Computed values

SG4 predicts that B1 yttrium mononitride has a mean atomic volume of 14.3 Å³ per atom. When it is measured, the volume is 14.65 Å³/atom (diffraction). optB86b-vdW predicts that NiO2F2 (space group P-1) (+1.2% uniaxial strain along [010]) has a calculated band-gap energy of 0.76 eV. HSE gives Cs₄AuCl₃ (space group Pm3̄m, cubic) a ΔEf of -1.63 eV atom⁻¹. HSE gives La₂AuSi (space group Amm2, orthorhombic) a N(E) within ~0.2 eV of EF of 0.668 states/eV per atom and an average vF of 3.084 10⁵ m/s. PET-OMAD-S (machine-learned potential) gives BaCu₄As₂ (space group Cmmm, orthorhombic) (under 20 GPa) (remark: without LO-TO splitting) a highest phonon wavenumber at q = 0 (without LO–TO splitting) of 322 1/cm. GGA-PBEsol gives TaNb₂Mo₃ (space group P4/mmm, tetragonal) (constrained to the TaW₂Mo₃ lattice) a N(E) within ~0.2 eV of EF of 0.548 states/eV per atom, a direction-averaged ωp of 8.288 eV, an in-plane Drude plasma frequency of 8.513 eV, an ωp ∥ c of 7.818 eV, a product of resistivity and electron mean free path, averaged over directions of 6.447 10⁻¹⁶ Ω m² and an ab-plane ρ × λ of 6.171 10⁻¹⁶ Ω m². PBEsol+D3 gives Cd₃BeSeTe₃ (space group Pmm2, orthorhombic) (remark: doubtful: it includes the strain energy of another functional's geometry) a ΔEf of -0.35 eV atom⁻¹. PET-OMat-S (machine-learned potential) gives orthorhombic tungsten monoboride ([010] axis strained uniaxially by -2.4%) (remark: without LO-TO splitting) a highest phonon wavenumber at q = 0 (without LO–TO splitting) of 575 1/cm. rev-vdW-DF2 gives YRh₃Ga₂ (space group P6/mmm, hexagonal) a ΔEf of -0.75 eV atom⁻¹. GGA-PBEsol gives CoCu₄ (space group C2/m, monoclinic) a unit-cell parameter a of 4.318 Å, a b of 2.493 Å, a length of lattice vector c of 10.42 Å, a ρ_calc of 9.356 g/cm3, a mean distance to the closest neighbouring atom of 2.493 Å and an average distance from Cu to its 12 nearest neighbors of 2.507 Å. GGA-PBEsol gives Sr₂Cu₂SiGe (space group P6̄m2, hexagonal) a ρ_calc of 4.985 g/cm3, a mean distance to the closest neighbouring atom of 2.675 Å, a unit-cell parameter a of 4.097 Å, a length of lattice vector c of 9.234 Å and a mean Sr-site bond distance (CN = 12) of 3.305 Å. r²SCAN predicts that Sr2SF2 (space group P-3m1) has a mean atomic volume of 20.7 Å³ per atom. GGA-PBEsol predicts that SrCaCd₂ (space group Amm2, orthorhombic) has a B0 of 28 GPa. GGA-PBEsol gives LaAl₂Sb (space group P4/mmm, tetragonal) a N(E) within ~0.2 eV of EF of 0.490 states/eV per atom, a G_VRH of 35.93 GPa, an isotropic Young's modulus in the Voigt–Reuss–Hill (VRH) scheme of 91.18 GPa, an elastic stiffness constant C11 of 101.2 GPa, an elastic stiffness constant C12 of 62.19 GPa and an elastic stiffness constant C13 of 41.46 GPa. PET-OMAD-S (machine-learned potential) predicts that In₂Ga₂As₃Sb (space group P3m1, trigonal) (+1.6% uniaxial deformation along [11̄00], cell otherwise fixed) has a min. optical phonon freq. at Γ (imag. as negative) of 29.74 1/cm. r2SCAN+D3(BJ)-ATM gives Zr5Mo (space group C2/m) (-1.2% biaxial strain in the (001) plane) a N(E) within ~0.2 eV of EF of 1.199 states/eV per atom, a strain energy Es of 3.419 meV per atom and an average of the two in-plane principal stresses (tension taken as positive) of -2.126 GPa. HSE06+D3 predicts that 4H-tin(IV) sulfide has a calculated smallest direct gap of 2.537 eV. In the lab, SnS2 (CdI2 type (C6), P-3m1) shows a smallest direct gap of 2.88 eV (direct transition, optical absorption). GGA-PBEsol predicts that ZrAgAl₂ (space group P4/mmm, tetragonal) (constrained to the ZrCuAl₂ lattice) has a N(E) within ~0.2 eV of EF of 0.388 states/eV per atom, an average vF of 5.809 10⁵ m/s, a direction-averaged ωp of 4.974 eV, an in-plane Drude plasma frequency of 4.693 eV, an ωp ∥ c of 5.493 eV and a product of resistivity and electron mean free path, averaged over directions of 13.55 10⁻¹⁶ Ω m². LDA gives SbAlSe₃ (space group R3m, rhombohedral) a min. optical phonon freq. at Γ (imag. as negative) of 58.40 1/cm. PET-OMAD-S+D3(BJ) (machine-learned potential) predicts that Li₂ZrI₆ (space group R3̄, rhombohedral) has a mean atomic volume of 29.8 Å³ per atom. r²SCAN predicts that Ni₂Ga₂Si (space group P3̄m1, trigonal) (remark: without LO-TO splitting) has a highest phonon wavenumber at q = 0 (without LO–TO splitting) of 340 1/cm. GGA-PBEsol gives Rb₂NaLuF₆ (space group I4/m, tetragonal) a mean atomic volume of 16.9 Å³ per atom. vdW-DF gives LaAuSn (space group P63mc) (+1% biaxial strain in the (0001) plane) a mean atomic volume of 28.4 Å³ per atom. r²SCAN gives half-Heusler HfRhBi a me* of 0.16 mₑ. r²SCAN gives Ag₂CdZrS₄ (space group I4̄2m, tetragonal) (under biaxial strain of -1% in the (100) plane) a calculated band-gap energy of 1.62 eV. r²SCAN gives Cr2InB2 (space group Cmmm) a unit-cell parameter a of 2.924 Å, a b of 12.45 Å, a length of lattice vector c of 2.939 Å, a ρ_calc of 7.463 g/cm3, a mean distance to the closest neighbouring atom of 2.088 Å and an average distance from In to its 2 nearest neighbors of 2.634 Å. PET-OMAD-S+D3(BJ) (machine-learned potential) gives As4S3O (space group P1) (-1.5% biaxial strain in the (001) plane) a mean atomic volume of 18.9 Å³ per atom. GGA-PBEsol gives red zinc diphosphide ([001] axis strained uniaxially by -0.75%) a min. optical phonon freq. at Γ (imag. as negative) of 57.58 1/cm, an average high-frequency dielectric constant of 10.32 and a static refractive index n(0) averaged over directions of 3.212. In experiments on unstrained ZnP2 (P41212), the refractive index is 3.28 (single crystal, at 632.8 nm, in the basal plane, 293 K). GGA-PBEsol predicts that rocksalt barium monoxide (space group Fm3̄m, cubic) has a mean atomic volume of 20.7 Å³ per atom. r2SCAN+SOC predicts that chalcopyrite CuTlTe₂ (under biaxial strain of -0.5% in the (001) plane) has a mean atomic volume of 31.2 Å³ per atom. r²SCAN predicts that IrCd2 (space group Fm-3m) (remark: without LO-TO splitting) has a highest phonon wavenumber at q = 0 (without LO–TO splitting) of 144 1/cm. r2SCAN+D3(BJ) predicts that Al₄SeS₅ (space group Cm, monoclinic) has a mean nearest-neighbor distance dNN(Se) of 2.448 Å and a mean nearest-neighbor distance dNN(S) of 2.256 Å.